Computed values

PET-MAD-S 1.6 (machine-learned potential) gives Fr8HfZrTe8 (Amm2) a cell volume per atom of 53.1 Å³ per atom.
HSE06 gives Zn3MgSTe3 (Amm2, orthorhombic) (+2% uniaxial strain along [100]) a cell volume per atom of 27.9 Å³ per atom.
PET-MAD-S 1.6+D3(BJ) (machine-learned potential) gives Ti3Sr4O10 (I4/mmm, tetragonal) a cell volume per atom of 12.5 Å³ per atom.
r2SCAN+rVV10 gives ScSe (P63/mmc, hexagonal) a cell volume per atom of 20.5 Å³ per atom. Experiment gives ScSe (Fm-3m) a volume of 20.09 Å³/atom (diffraction).
r2SCAN gives HfGa2O5 (Cmcm, orthorhombic) a cell volume per atom of 12.0 Å³ per atom.
MACE-MPA-0 (machine-learned potential) predicts that Fe2Ba2LiN3 (C2/c, monoclinic) has a cell volume per atom of 17.1 Å³ per atom.
PET-OMat-S (machine-learned potential) predicts that CuPt (Pm-3m, cubic) has a cell volume per atom of 13.7 Å³ per atom.
PBEsol gives Mg4FeHf (F-43m, cubic) (remark: not the ground state) a cell volume per atom of 19.4 Å³ per atom.
PBEsol predicts that tetragonal LaVO4 (I41/amd) (-2% uniaxial strain along [100]) has a cell volume per atom of 14.8 Å³ per atom. In the lab, unstrained LaVO4 (P21/c) shows a volume of 13.90 Å³/atom (293 K, diffraction).
PBEsol gives Pd7Mo (I4/mmm, tetragonal) a cell volume per atom of 14.6 Å³ per atom.
r2SCAN gives Ge3Si4C3 (R3m, rhombohedral) (at 6 GPa) a cell volume per atom of 14.3 Å³ per atom.
PET-OMAD-S (machine-learned potential) predicts that In4RhIr (P4/mmm, tetragonal) has a cell volume per atom of 21.0 Å³ per atom.